DFT results

| Crystal | Symmetry | Functional | Remark | net magnetization [μB per atom] | experimental value |
|---|---|---|---|---|---|
| cubic CoMn$_2$Ge | F$\bar{4}$3m, #216 | PBEsol | doubtful | 0.8 | saturation moment per atom = 0.7475 μB (polycrystal, 5 K, SQUID) |